First-principles data

Task: estimate the GGA-PBEsol result for GeNi5 [Cmme, no. 67].
Answer: bulk elastic modulus 222 GPa

Task: estimate the PET-OMat-S (machine-learned potential) result for Fe2NiPd5 [I4/mmm, no. 139].
Answer: bulk elastic modulus 147 GPa

Q: What does SevenNet-0 (machine-learned potential) give for As9Cs2Mg12Rb [Cmmm, no. 65]?
A: The bulk elastic modulus is 22 GPa.

Task: estimate the GGA-PBEsol result for CrFe2V [F-43m, no. 216].
Answer: bulk elastic modulus 242 GPa

Task: estimate the GGA-PBEsol result for F5HHfK2 [Amm2, no. 38].
Answer: bulk elastic modulus 55 GPa

Task: estimate the PET-MAD-S 1.6 (machine-learned potential) result for BaBiClSr [Cm, no. 8].
Answer: bulk elastic modulus 21 GPa

Q: What does GGA-PBEsol give for Cu5PtZn6 [Immm, no. 71]?
A: The bulk elastic modulus is 146 GPa.

Task: estimate the GGA-PBEsol result for BaS [F-43m].
Answer: bulk elastic modulus 30 GPa
Measurements on BaS (Fm-3m) find a bulk modulus of 55.1 GPa (high-pressure X-ray diffraction).

Task: estimate the GGA-PBEsol result for AlZr4 [I4/m, no. 87].
Answer: bulk elastic modulus 101 GPa

Q: What does HSE give for Br2Cl2MnNa2 [Pmm2, no. 25]?
A: The bulk elastic modulus is 17 GPa.

Q: What does GGA-PBEsol give for AuCsO [I4/mmm, no. 139]?
A: The bulk elastic modulus is 26 GPa.

Task: estimate the MACE-MPA-0 (machine-learned potential) result for TiAlV2C4 [C2/m].
Answer: bulk elastic modulus 264 GPa

Q: What does GGA-PBEsol give for KZrO3 [C2/m]?
A: The bulk elastic modulus is 105 GPa.

Task: estimate the GGA-PBEsol result for Au2In3IrY3 [P-62m, no. 189].
Answer: bulk elastic modulus 103 GPa

Q: What does GGA-PBEsol give for Sn4SbP2 [R-3m]?
A: The bulk elastic modulus is 57 GPa.

Q: What does PET-OMat-S (machine-learned potential) give for CaCo2NSi2 [I4/mmm, no. 139]?
A: The bulk elastic modulus is 143 GPa.